Within rVV10, C$_{14}$H$_4$Se$_{12}$ (P$\bar{1}$) (on the lattice of C14H4S12) is found to have an electron band mass of 1.80 m_0.
Within HSE12s, ZnAl2B6 (P6/mmm) (P6/mmm order with 50% unlike pairs) is found to have a near-Fermi-level density of states (DOS, window half-width ≈ 0.4 eV) of 0.085 states/eV per atom.
Within MN12-SX, Ge$_2$Ga$_2$Te$_5$ (P$\bar{3}$m1) is found to have a theoretical E$_{gap}$ of 0.0 eV.
CsHTe (P2$_1$/m) (at 1 GPa) was studied in DFT-HSE06, where its theoretical minimum direct band gap equals 2.615 eV.
Within DFT-PBEsol, intermetallic MnFe$_3$PdPt$_5$ (Pmm2) (remark: not the ground state) is found to have a polycrystalline longitudinal elastic wave velocity v$_l$ of 4.640 km s⁻¹, an aggregate shear-wave velocity V$_S$ of 2.410 km s⁻¹ and a Debye temperature from elastic constants of 333.9 K.
Ba$_3$Cu$_6$SiGe$_2$ (C2/c) was studied in DFT-r2SCAN, where its E$_{form}$ equals -0.3 eV atom⁻¹.
Within HSE06+D3, Zr$_3$PtS$_2$Se$_6$ (P2/m) is found to have a theoretical minimum direct band gap of 0.794 eV.
RbErS$_2$ (rubidium erbium sulfide) (P6$_3$/mmc) was studied in PET-OMat-S (machine-learned potential) (remark: without LO-TO splitting), where its maximum zone-center phonon frequency (no LO-TO splitting) equals 280 cm^-1.
monoclinic ZrO$_2$ (P2$_1$/c) (+6.75% shear strain between [100] and [010]) was studied in DFT-PBEsol, where its strain energy per atom equals 21.61 meV atom⁻¹ and its shear stress equals 8.701 GPa.
Experiment gives unstrained In2Te3 (F-43m) a volume of 35.18 Å³/atom (diffraction). In2Te3 (Cmc21) (+0.5% biaxial strain in the (001) plane) was studied in r2SCAN+D3(BJ), where its mean atomic volume equals 34 Å³ per atom.
intermetallic Rh$_2$Mg$_3$ (P$\bar{3}$m1) (on the lattice of Rh2In3) was studied in LAK, where its near-Fermi-level density of states (DOS, window half-width ≈ 0.2 eV) equals 0.418 states/eV per atom.
MoPd4 (I4/m) (+2% biaxial strain in the (001) plane) was studied in DFT-r2SCAN, where its near-Fermi-level density of states (DOS, window half-width ≈ 0.2 eV) equals 0.777 states/eV per atom, its strain energy per atom equals 7.536 meV atom⁻¹ and its avg. in-plane stress (+ = tension) equals 3.939 GPa.
CTe$_2$ (Pbcn) (+1.2% biaxial strain in the (001) plane) was studied in PET-OMAD-S+D3(BJ) (machine-learned potential), where its mean atomic volume equals 25 Å³ per atom.
C2I6Se (P21/m) (at 3 GPa) was studied in rev-vdW-DF2, where its mean atomic volume equals 31 Å³ per atom.
Lu$_3$Zn$_4$Si$_2$ (lutetium zinc silicide) (P$\bar{6}$2m) was studied in DFT-HSE06, where its mean atomic volume equals 18 Å³ per atom.
intermetallic BaIrRh$_2$In$_4$ (R$\bar{3}$m) was studied in DFT-r2SCAN, where its mean atomic volume equals 23 Å³ per atom.
Within AM05, intermetallic Rh$_2$MnIn (P4/mmm) is found to have a net magnetization of 1.1 μB/atom.
In the lab, unstrained AuCu (P4/mmm) shows a volume of 14.39 Å³/atom (diffraction). Within r2SCAN+SOC, L10 AuCu (P4/mmm) (-1.5% biaxial strain in the (100) plane) is found to have a mean atomic volume of 14 Å³ per atom.
Within DFT-PBEsol, AlPO$_2$Se$_2$ (P1) is found to have a B$_0$ of 24 GPa.
K$_2$TeI$_6$ (R$\bar{3}$) was studied in HSE06+D3, where its c$_{33}$ equals 12.31 GPa, its c$_{44}$ equals 4.11 GPa and its Hill-averaged Poisson ratio equals 0.333.
intermetallic Ti$_2$In (Cmcm) was studied in rMS-RPBEl, where its near-Fermi-level density of states (DOS, window half-width ≈ 0.2 eV) equals 0.896 states/eV per atom.
DyCuNiGe2 (I-4m2) (-4.5% uniaxial strain along [100]) was studied in DFT-PBEsol, where its near-Fermi-level density of states (DOS, window half-width ≈ 0.2 eV) equals 1.819 states/eV per atom, its spin polarization around the Fermi energy equals -73.13 %, its largest on-site spin moment equals 4.659 μ_B, its strain energy per atom equals 10.49 meV atom⁻¹ and its applied uniaxial stress (σ > 0 for tension) equals -5.385 GPa.
Mn9Cd3CN2 (P-3m1) was studied in SevenNet-0 (machine-learned potential) (remark: without LO-TO splitting), where its maximum zone-center phonon frequency (no LO-TO splitting) equals 476 cm^-1.
Within DFT-HSE06, MgCd6ZnS8 (P-42m) (at 4 GPa) is found to have a theoretical minimum direct band gap of 2.696 eV.